Calculated properties

Formula  Symmetry  Case  Theory  Remark  Result  lab value
SrGaAlSe4  P4/nbm  (100) surface, 7.7 Å film  HSE  -  nearest-neighbor distance averaged over all atoms 2.508 Å; z_max − z_min of the slab's atomic positions 6.647 Å; minimum nearest-neighbour distance 2.381 Å  -
rhombohedral Mg4NiAu2  R-3m  neutral gold on the nickel site (Au_Ni), 28-atom simulation cell, with respect to the elemental phases  LDA  doubtful: it includes the strain energy of another functional's geometry  ΔEf -1.07 eV  -
tetragonal Y3PdAg2  P4/mmm  gold substitutional on palladium (Au_Pd), substituted fraction x = 1/4  r²SCAN  -  energy of substitution -0.11 eV  -
tetragonal FeNiGa2  P4/mmm  aluminum substitutional on gallium (Al_Ga), substituted fraction x = 1/16  SevenNet-l3i5 (machine-learned potential)  -  energy of substitution -0.62 eV  -
(001) monoclinic VNbO4 surface  P2/c  film thickness 10.0 Å  GGA-PBEsol  -  surface energy per unit area 1.24 J/m^2  -
monoclinic Al3B5N5P3  Cm  -  PET-MAD-S 1.6+D3(BJ) (machine-learned potential)  without LO-TO splitting  highest phonon wavenumber at q = 0 (without LO–TO splitting) 1336 cm⁻¹  -
orthorhombic copper germanium sulfide (Cu2GeS3)  Fdd2  (010) surface, film thickness 11.2 Å  HSE12s  -  calculated Eg 1.70 eV  bulk Cu2GeS3 (Cc): band gap 1.59 eV (exciton photoluminescence)
(110) B2 zirconium cobalt surface  Pm-3m  film thickness 6.7 Å  SevenNet-l3i5 (machine-learned potential)  not the ground state  surface energy per unit area 1.40 J/m^2  -
rhombohedral In4SbAs3Sn4S4  R3m  -  GGA-PBEsol  -  N(E) within ~0.4 eV of EF 0.134 states/eV per atom; energy relative to the composition-weighted average of InSbSnS and InAsSnS in their R3m forms 1.655 meV per atom  -
triclinic SnGe4Si  P1  neutral germanium on the silicon site (Ge_Si) (next to 2 Ge and 2 Sn), 24-atom simulation cell, with respect to the elemental phases  r²SCAN  -  ΔEf -0.10 eV  -
tetragonal Ba2IrAgN  P4/mmm  carbon substitutional on nitrogen (C_N), substituted fraction x = 1/6  LDA  doubtful: it includes the strain energy of another functional's geometry  energy of substitution 2.22 eV  -
Ga2Te5  I4/m  Ni substituting for Ga, 1 in 8  GGA-PBEsol  doubtful  energy of substitution 1.72 eV  -